First-principles data

formula; space group; case; measured; functional; remark; result
BiNa₃O₄; P2/c; Zr_Bi defect, sublattice concentration 1/4; -; r²SCAN+rVV10; -; "net μ_spin per cell 1 Bohr magnetons; maximum site-projected spin moment 0.397 Bohr magnetons"
GaSeTeTl; R3m; atomically thin sheet, thickness of 2 layers; -; SCAN; doubtful; EA 3.9 eV
SSeW; P3̄m1; neutral Va_W defect (next to 6 S), 36-atom supercell; -; r²SCAN+rVV10; -; calculated energy gap between occupied and unoccupied states 0.088 eV
GeO₈SiSn₂; Pm; Al_Sn defect (site 2 of 2), 12.5% Al-doped; -; GGA-PBE; -; "cell length a 4.543 angstrom; lattice parameter b 3.009 angstrom; unit cell dimension c 9.211 angstrom; avg. dopant–NN distance (6 neighbors) 1.944 angstrom; relative change in volume per atom -1.565 %"
CNTi₄; I4̄m2; -; -; PET-OMat-S (machine-learned potential); -; mean atomic volume 13 Å³/atom
Mo₃SSe₅; Cm; atomically thin sheet, thickness of 2 layers; -; PBE+D3(BJ); doubtful; ionization potential (IP) 4.8 eV
BNO₂; Pmm2; atomically thin sheet, 1 ML; -; SevenNet-0+D3(BJ) (machine-learned potential); -; E_form -0.8 eV/atom
(101̄0)-oriented 2H delafossite CuGaO₂ surface; -; film thickness 13.1 Å; -; PBE+U; doubtful: it includes the strain energy of another functional's geometry; γ_surf 0.7 J/m2
Bi2O2Se; I4/mmm; (101) surface, 7.4 Å film; Bi2O2Se (I4/mmm): ionisation energy = 5.1 eV (n-type, valence band level); GGA-PBEsol; -; ionization potential (IP) 4.8 eV
NbSSe; -; P substituting for Se in a sheet, 14.3% P; -; r²SCAN; doubtful: the cells may differ in a second way, such as a distortion that only some of them made, so their differences needn't come from the stated change; electronic density of states near the Fermi level (within about 0.4 eV) 0.557 states/eV per atom
ThSiO4; I41/amd; neutral O vacancy, 36-atom cell, from the pure elements; -; MACE-MPA-0+D3(BJ) (machine-learned potential); -; formation energy E_f 5.9 eV
rutile GeO2; P42/mnm; (100) surface, 8.9 Å film; bulk GeO2 (rutile, P42/mnm): optical gap = 5.35 eV (direct-allowed transition); GGA-PBEsol; -; calculated E_gap 2.2 eV
AlGaInP₃; Imm2; -; -; GGA-PBEsol; -; E_form -0.4 eV/atom
PSnSr; P4/nmm; -; -; DFT-LDA; doubtful: it includes the strain energy of another functional's geometry; E_form -0.8 eV/atom
Al₂AsGa₂Sb₃; Pm; neutral Va_Sb defect (site 3 of 3), 32-atom cell, μi = μi(pure element); -; GGA-PBEsol; -; formation energy E_f 2.4 eV
willemite-II Si3N4; I-43d; C substituting for N, 6.25% C; -; PBE0; -; "calculated energy gap between occupied and unoccupied states 3.204 eV; net μ_spin per cell 1 Bohr magnetons; maximum site-projected spin moment 0.382 Bohr magnetons"
Ge₄H; -; atomically thin sheet; -; HSE; -; EA 3.8 eV
MgSn2Br6; P-31m; -; -; HSE06@PBE; -; "calculated largest energy gap near the Fermi level 2.377 eV; calculated energy gap between occupied and unoccupied states 2.377 eV"
Al₅Cu; P3̄m1; neutral Va_Al defect (site 2 of 5), Al-rich case, periodic cell with 48 atoms; -; r²SCAN; doubtful; formation energy E_f 0.8 eV
(112̄0)-oriented CGeSi₂ surface; P3m1; film thickness 6.9 Å; -; GGA-PBE; -; EA 4.4 eV
(100)-oriented Fe₅Mn surface; P2/m; film thickness 7.2 Å; -; MACE-MPA-0 (machine-learned potential); -; γ_surf 2.9 J/m2
La₂NiO₄; Fmmm; -; La2NiO4 (Cmce): volume = 13.44 Å³/atom (diffraction); GGA-PBEsol; -; mean atomic volume 14 Å³/atom
ordered Cd₀.₄Zn₀.₆O; Cm; N_O defect (site 2 of 5), sublattice concentration 1/15; -; GGA-PBE; -; "cell length a 11.45 angstrom; lattice parameter b 3.363 angstrom; unit cell dimension c 8.412 angstrom; avg. dopant–NN distance (4 neighbors) 2.104 angstrom; relative change in volume per atom 0.052 %"
ordered Hf₀.₅Ti₀.₅O₂; -; (001)-oriented slab, ca. 7 Å thick, in the ordered crystal's own setting, outermost O sites occupied by Te; -; TPSS; -; calculated smallest direct gap 0.861 eV
ordered Sn₀.₅Ge₀.₅; -; (100)-oriented slab, approximately 11 Å thick, with Pb on the outermost Sn sites; -; GGA-PBE; -; electronic density of states near the Fermi level (within about 0.2 eV) 0.388 states/eV per atom
chalcopyrite CuInS₂; -; -; a = 5.51 Å (chalcopyrite); r²SCAN; -; "cell length a 5.523 angstrom; unit cell dimension c 11.12 angstrom"
(101̄0)-oriented delta-AuSn surface; -; film thickness 11.5 Å; -; GGA-PBE; -; γ_surf 0.5 J/m2
GeTe; -; (112̄0)-oriented slab, approximately 8 Å thick, with Sn on the outermost Ge sites; -; rev-vdW-DF2; -; calculated E_gap 0.2 eV
ilmenite-type MnNiO₃; R3̄; neutral Va_Mn defect, 40-atom supercell; -; RPBE; -; "net μ_spin per cell 7 Bohr magnetons; maximum site-projected spin moment 2.547 Bohr magnetons"
GeNi₂Pt₆Si₃; Pm; -; -; PET-OMat-S (machine-learned potential); -; "Hill-averaged shear modulus GH 31.63 GPa; Hill-averaged Young's modulus 89.44 GPa; highest Γ-point phonon frequency of the simulation cell 423.9 1/cm; Poisson's ratio (Hill) 0.414; longitudinal sound speed in the polycrystalline material 3.966 km s⁻¹; polycrystalline shear wave velocity 1.520 km s⁻¹"
Cd₃Mg₂Te₆Zn; P2; Bi_Cd defect (site 1 of 2), sublattice concentration 1/6; -; HSE03; -; "calculated largest energy gap near the Fermi level 0.895 eV; calculated energy gap between occupied and unoccupied states 0.180 eV; maximum site-projected spin moment 0.317 Bohr magnetons"
(112̄0)-oriented h-BN-type MgO surface; -; film thickness 7.0 Å; MgO (Fm-3m): mean surface energy = 1 J/m² (298 K, in vacuum or inert gas); GGA-PBE; -; γ_surf 1.2 J/m2